First-principles data

When rock-salt NaF (space group Fm-3m) (-1% uniaxial strain along [110]) is calculated with r²SCAN+D4, the volume is 11.8 Å³/atom. In experiments on unstrained NaF (Fm-3m), the volume is 12.44 Å³/atom (303 K, diffraction). We ran GFN1-xTB (tight binding) on Cu (space group Fm-3m) and found that its volume is 14.0 Å³/atom. As measured, it has a volume of 11.81 Å³/atom (diffraction).